{"formula": "Nb2O3", "sg": "C2/c", "xc": "r²SCAN", "bulk modulus [GPa]": 232}
{"formula": "B2 ruthenium aluminide", "sg": "Pm-3m", "xc": "r²SCAN", "bulk modulus [GPa]": 222, "observed": "bulk modulus = 208 GPa (polycrystal, experimental column of Table 8)"}
{"formula": "La4ZnTe3", "sg": "Pm-3m", "xc": "r²SCAN+rVV10", "bulk modulus [GPa]": 57}
{"formula": "AgAuCd2", "sg": "Fm-3m", "xc": "r²SCAN", "bulk modulus [GPa]": 99}
{"formula": "BeIn2O4", "sg": "Pnma", "xc": "r²SCAN", "bulk modulus [GPa]": 163}
{"formula": "Ca3Mg4Sn4", "sg": "Immm", "xc": "r²SCAN+rVV10", "bulk modulus [GPa]": 46}
{"formula": "TiSiO3", "sg": "C2/m", "xc": "r²SCAN+U+rVV10", "bulk modulus [GPa]": 144}
{"formula": "Sr6Y2Al4O15", "sg": "C2", "xc": "r²SCAN", "bulk modulus [GPa]": 103}
{"formula": "Ga4GeSb2Se", "sg": "I-42m", "xc": "r²SCAN", "bulk modulus [GPa]": 55}
{"formula": "Sc6Te2S", "sg": "P21/c", "xc": "r²SCAN", "bulk modulus [GPa]": 69}
{"formula": "As8S3", "sg": "R-3m", "xc": "r²SCAN+rVV10", "bulk modulus [GPa]": 36}
{"formula": "Ag5Au5Zn2", "sg": "C2/m", "xc": "r²SCAN", "bulk modulus [GPa]": 121}